Simulation summary

At the rev-vdW-DF2 level, MnTe4 in P4/mcc (remark: not the ground state) shows a density of states within about 0.4 eV of the Fermi level of 0.646 states/eV per atom, a spin polarisation near the Fermi level of 41.86 % and a largest spin moment on one atom of 3.092 μB.
At the HSE06 level, K2MgCoH6 in P-3 shows a density of states within about 0.4 eV of the Fermi level of 0.241 states/eV per atom.
According to PBEsol, Cu at the Cr position in Nb6MoCr in I4/mmm (1 out of 4) has a density of states within about 0.4 eV of the Fermi level of 1.018 states/eV per atom.
At the PBEsol level, B at the C position in TiCr2AlC2 in P63/mmc (1 out of 16) shows a density of states within about 0.4 eV of the Fermi level of 0.687 states/eV per atom, a spin polarisation near the Fermi level of 12.47 %, a net spin moment of the cell of 9.377 μB and a largest spin moment on one atom of 0.704 μB.
At the HSE06 level, a neutral interstitial O atom in Sc6Ag5Cu in Immm (24 atoms per supercell) shows a density of states within about 0.4 eV of the Fermi level of 0.539 states/eV per atom.
At the r2SCAN level, Ba2YPdO6 in Fm-3m (remark: doubtful: the average over energy may be far from the value at the Fermi level itself, and can even change the other way) shows a density of states within about 0.4 eV of the Fermi level of 0.757 states/eV per atom.
At the PBEsol level, delafossite AgNiO2 in R-3m (remark: doubtful: it relaxed to a cell whose proportions differ from the given one's by over 8%) shows a density of states within about 0.4 eV of the Fermi level of 0.547 states/eV per atom, a spin polarisation near the Fermi level of 49.35 % and a largest spin moment on one atom of 0.567 μB. As measured, AgNiO2 (2H hexagonal, charge-ordered sqrt3 x sqrt3 cell, P6322) has an ordered moment of 1.522 μB (for Ni, 4 K, neutron powder diffraction).
According to PBEsol, Ti4AuC2As in P-6m2 has a density of states within about 0.4 eV of the Fermi level of 0.625 states/eV per atom.
According to r2SCAN, Al substituting for Cu (site 1 of 2) in Cu3AsS4 in I-42m (1 in 12) has a density of states within about 0.4 eV of the Fermi level of 0.288 states/eV per atom.
According to r2SCAN, a neutral Sb antisite on the Hf site in HfZrCSb in P63mc (32 atoms per supercell) has a density of states within about 0.4 eV of the Fermi level of 0.459 states/eV per atom.
According to r2SCAN, Cd substituting for Al in Mg3Ag4Al in R-3m (1 in 4) has a density of states within about 0.4 eV of the Fermi level of 0.259 states/eV per atom.
According to HISS, Ni at the Mo position in γ-MoC in P-6m2 (1 out of 18) has a density of states within about 0.4 eV of the Fermi level of 0.188 states/eV per atom.